We ran r2SCANh on orthorhombic magnesium gallium tin nitride (MgGa2SnN4) (Pmm2) (remark: doubtful: the k-mesh, or the interpolation on it, may be too coarse) and found that its reflectance at 589 nm is 17.69 %, its refractive index at 589 nm is 2.448 and its extinction coefficient at 589 nm is 0.086.

When tetragonal Li6NiOF6 (I4/mmm) is calculated with PBE+U, the largest spin moment on one atom is 1.760 μB.

We ran LDA on trigonal TaMo3S7Te (P3m1) and found that its density of states within about 0.4 eV of the Fermi level is 0.231 states/eV per atom.

When tetragonal lanthanum antimonide (LaSb) (P4/mmm) (in the PuSb lattice) is calculated with PBEsol, the lowest optical phonon at the zone centre (negative if imaginary) is 114.2 cm⁻¹.

We ran PBEsol on tetragonal intermetallic Co4ZnIn3 (P4/mmm) and found that its volume is 13.7 Å³/atom.

When TiRuSi (Pnma) (-4.5% biaxial strain in the (001) plane, other dimensions held) is calculated with r2SCAN+SOC, the density of states within about 0.4 eV of the Fermi level is 0.449 states/eV per atom.

When tetragonal intermetallic TaNbAl6 (P4/mmm) is calculated with PBEsol, the density of states within about 0.4 eV of the Fermi level is 0.172 states/eV per atom.

We ran r2SCAN+rVV10 on orthorhombic Ni2Si (under biaxial strain of -2.25% in the (100) plane) and found that its volume is 10.4 Å³/atom. When unstrained Ni2Si (Pnma) is measured, the volume is 10.92 Å³/atom (diffraction).

When Ta4AlW5 (P4/mmm) (-2.4% biaxial strain in the (100) plane) is calculated with MS1, the calculated band gap is 0.00 eV.

When 1T-SnSe2 (P-3m1) is calculated with r2SCAN+D3(BJ), the calculated smallest direct gap is 1.474 eV. In experiments on it, the smallest direct gap is 1.97 eV (CdI2 type, single crystal, 77 K, allowed direct transitions, optical absorption edge).

We ran r²SCAN on orthorhombic RuPN (Pmn2_1) (Pm atomic arrangement) and found that its density of states within about 0.4 eV of the Fermi level is 0.157 states/eV per atom and its energy relative to the Pmn21 order is 12.51 meV/atom.

When orthorhombic intermetallic IrNi6AgAl8 (Cmmm) is calculated with optB88-vdW, the density of states within about 0.4 eV of the Fermi level is 0.387 states/eV per atom.

When cubic yttrium manganese sulfide (Y2MnS4) (Fd-3m) is calculated with rSCAN, the mean electron effective mass is 0.29 m_e.

We ran SevenNet-l3i5 (machine-learned potential) on monoclinic intermetallic LaNiAl (C2/m) and found that its volume is 21.1 Å³/atom.

When trigonal CsMoSeO6 (P312) (in the CsMoTeO6 lattice) is calculated with SCAN, the calculated band gap is 0.00 eV.

We ran HSE06 on monoclinic Ba2GeS3 (C2/c) and found that its calculated smallest direct gap is 3.107 eV and its median energy of the optical transitions is 5.520 eV.

When Ca4Sb2S (I-42d) is calculated with r²SCAN, the volume is 28.5 Å³/atom.

When monoclinic HfNbSeTe3 (Pm) is calculated with r²SCAN, the density of states within about 0.2 eV of the Fermi level is 0.503 states/eV per atom.

We ran r²SCAN on tetragonal intermetallic ScTa2In4 (I4/mmm) and found that its density of states within about 0.2 eV of the Fermi level is 0.433 states/eV per atom.

When orthorhombic BeZnSeTe (Pmm2) ((010) plane strained biaxially by -3%, remaining dimensions unchanged) is calculated with PBEsol, the lowest optical phonon at the zone centre (negative if imaginary) is 77.48 cm⁻¹.

When monoclinic SbSe2 (C2/m) is calculated with r2SCAN+D3(BJ), the hole mass (harmonic mean over directions) is 0.250 m_e.

We ran revPBE0 on orthorhombic In4PAsSb2 (Pmm2) (remark: doubtful: it includes the strain energy of another functional's geometry) and found that its energy relative to the P-4m2 order is -5.717 meV/atom.

When tetragonal molybdenum chromium silicide (Mo4CrSi3) (I4/mcm) is calculated with r²SCAN, the formation energy is -0.36 eV/atom.

We ran r²SCAN on rhombohedral manganese sulfide (Mn2S3) (R-3c) ((0001) plane strained biaxially by -1.5%, remaining dimensions unchanged) and found that its density of states within about 0.2 eV of the Fermi level is 0.416 states/eV per atom and its largest spin moment on one atom is 2.747 μB.